First-principles data

| Formula | Space group | System | Theory | Remark | Result | experimental value |
|---|---|---|---|---|---|---|
| Au6Si | P4/mmm | Pt substituting for Au (site 2 of 3), 1 in 24 | PET-OMAD-S (machine-learned potential) | - | substitution energy 0.30 eV | - |
| ordered Ga₀.₇₅Al₀.₂₅P₀.₅Sb₀.₅ | Amm2 | neutral vacancy on the P sublattice (V_P) (next to 2 Al and 2 Ga), 32-atom cell | AM05 | - | computed gap between filled and empty levels 0.000 eV | - |
| Cd4SSe2Te | I-42m | Br substituting for Se, 1 in 8 | r2SCAN+SOC | doubtful: it includes the strain energy of another functional's geometry | substitution energy 0.76 eV | - |
| ordered Hf₀.₂₅Zr₀.₅Ti₀.₂₅O₂ | C2/m | neutral vacancy on the O sublattice (V_O) (next to 1 Hf, 1 Ti and 1 Zr), 36-atom cell | HSE06 | - | mean outward shift of the defect site's first shell of neighbours 0.041 Å; largest shift of a host atom 0.129 Å | - |
| Fe₅Co₃ | I4/mmm | (100) face, 7.9 Å film | PBEsol | - | surface energy 2.79 J/m2 | - |
| Cr3Si-type Mo₃Si | - | - | r2SCAN-L | - | volume 14.7 Å³/atom | volume = 14.58 Å³/atom (diffraction) |
| IrNi | R3̄m | - | r2SCAN+rVV10 | - | density of states within about 0.4 eV of the Fermi level 1.330 states/eV per atom | - |
| CsMgAgS₂ | Cmme | neutral S-on-Ag antisite defect (S_Ag), 30-atom cell | HSE06 | - | computed widest gap near the Fermi level 2.242 eV; computed gap between filled and empty levels 1.024 eV; net spin moment of the cell 1 μB; largest spin moment on one atom 0.334 μB | - |